First-principles data

Formula & Symmetry & Case & Functional & Remark & Result & expt. \\
\hline
tetragonal SnScMg2 & P4/mmm & pressure: 4 GPa & DFT (PBEsol) & - & electronic DOS in a window of about ±0.2 eV centered on the Fermi energy 0.361 states/eV per atom; average vF 6.491 10⁵ m/s & - \\
ZnHg3S2Te2 & R3m & on the lattice of CdHg3S2Te2 & DFT (PBEsol) & without LO-TO splitting & top zone-centre optical mode 253 cm^-1 & - \\
hexagonal InCuY & P63/mmc & fixed ScCuIn cell & LDA (VWN) & - & electronic DOS in a window of about ±0.2 eV centered on the Fermi energy 0.608 states/eV per atom & - \\
Mg5ZnS2Te4 & P3m1 & - & DFT (PBEsol) & - & average volume per atom 28.6 Å³ per atom & - \\
cubic Al8Au3Pt & Pm-3m & - & hybrid DFT (HSE06) & - & theoretical band gap 0.00 eV & - \\
monoclinic YSbO4 & P21/c & - & DFT (PBEsol) & - & average volume per atom 13.0 Å³ per atom & - \\
cubic Pt7Sc & Fm-3m & - & hybrid DFT (HSE06) & - & theoretical band gap 0.00 eV & - \\
B2 InRh & - & -3% biaxial strain in (001), no Poisson relaxation & WC & - & electronic DOS in a window of about ±0.2 eV centered on the Fermi energy 0.445 states/eV per atom; average vF 5.045 10⁵ m/s & - \\
orthorhombic CdMgSeS & Pmm2 & (001)-plane biaxial strain: -0.75% & PET-OMAD-S (machine-learned potential) & - & softest optical mode frequency at q = 0 (negative if unstable) 32.66 cm^-1 & - \\
In2TeSSe & Cc & - & DFT (r2SCAN) & - & softest optical mode frequency at q = 0 (negative if unstable) 34.89 cm^-1; direction-averaged optical dielectric constant 5.391; polarization-averaged long-wavelength refractive index 2.322 & - \\
LiSrP & P4/nmm & - & HISS+SOC & without LO-TO splitting & top zone-centre optical mode 421 cm^-1 & - \\
NbCrN & P4/nmm & +4.5% shear strain between [100] and [001] & DFT (PBEsol) & without LO-TO splitting & top zone-centre optical mode 584 cm^-1 & - \\
triclinic InS3 & P1 & - & HSE06+D3(BJ) & - & average volume per atom 24.0 Å³ per atom & - \\
tetragonal InRuZr2 & P4/mmm & - & DFT (r2SCAN) & - & unit-cell parameter a 3.170 Å; lattice parameter c 7.939 Å; density 8.294 g/cm3; average nearest-neighbor distance 2.890 Å; smallest first-neighbour distance of ruthenium 2.797 Å; longest Ru–neighbour distance in the first coordination sphere 2.797 Å & - \\
SC16 GaAs & Pa-3 & +3% uniaxial strain along [001], other dimensions held & r2SCAN+D3(BJ) & - & theoretical band gap 0.00 eV & unstrained GaAs (F-43m): band gap = 1.42 eV (300 K, bulk) \\
tetragonal Ga6As5Sb & P-4m2 & - & B3PW91 & - & theoretical band gap 1.28 eV & - \\
tetragonal AlTi2Sb3 & P-4m2 & - & HISS & - & theoretical band gap 0.00 eV & - \\
orthorhombic TiSi3O8 & Pmmm & - & rigid-ion Morse (force field) & - & average volume per atom 8.9 Å³ per atom & - \\
tetragonal Mg2SrH6 & P4/mmm & pressure: 12 GPa & N12 & - & theoretical smallest direct gap 2.595 eV & - \\
tetragonal Ca2Ba2P2O & I4/mmm & - & DFT (PBEsol) & - & average volume per atom 24.9 Å³ per atom & - \\
monoclinic ZnCd3S3Te & Pm & - & Stillinger-Weber (force field) & - & softest optical mode frequency at q = 0 (negative if unstable) 79.30 cm^-1 & - \\
delafossite InCuO2 & R-3m & -1.5% strain applied along the [11-20] axis & hybrid DFT (HSE06) & without LO-TO splitting & top zone-centre optical mode 678 cm^-1 & unstrained InCuO2 (3-layer polytype, R-3m): highest zone-centre phonon = 678 cm⁻¹ (powder, Raman) \\
monoclinic Pb2MgBr5Cl & Cm & - & PET-OMat-S (machine-learned potential) & - & softest optical mode frequency at q = 0 (negative if unstable) 20.80 cm^-1 & - \\
tetragonal MgNa2GeTe4 & I-4 & - & DFT (PBEsol) & doubtful & direction-averaged optical dielectric constant 6.865; polarization-averaged long-wavelength refractive index 2.620 & - \\
tetragonal GaCuSrN & P4/nmm & - & optB88-vdW & doubtful & electronic DOS in a window of about ±0.2 eV centered on the Fermi energy 0.294 states/eV per atom & - \\
AuScO2 & R-3m & - & MACE-MPA-0 (machine-learned potential) & - & average volume per atom 14.3 Å³ per atom & - \\
tetragonal RhTi2Si2 & P4/mbm & - & r2SCAN+D3(BJ)-ATM & - & formation energy -0.96 eV/atom & - \\
monoclinic Sn4S2TeSe & Pm & - & r2SCAN+rVV10 & - & average volume per atom 27.4 Å³ per atom & - \\
wurtzite AlP & P63mc & +1% biaxial strain in the (0001) plane & DFT (LDA) & - & theoretical smallest direct gap 2.181 eV & unstrained AlP (zincblende, F-43m): smallest direct gap = 3.63 eV (4 K, optical) \\
herzenbergite (SnS) & - & (100)-plane biaxial strain: -1% & DFT (r2SCAN) & - & strain energy per atom 1.241 meV/atom; mean in-plane stress σ∥ (positive = tensile) -0.790 GPa & - \\
lime (CaO) & - & - & HSE06+BSE & - & ground-state direct-exciton binding energy 0.490 eV; lowest optically allowed excitonic transition energy 5.141 eV; refractive index at λ = 589 nm from the Bethe–Salpeter equation 2.046 & refractive index = 1.837 (at 600 nm) \\
monoclinic BaHBrCl & Pm & - & HISS+SOC & without LO-TO splitting & top zone-centre optical mode 4465 cm^-1 & - \\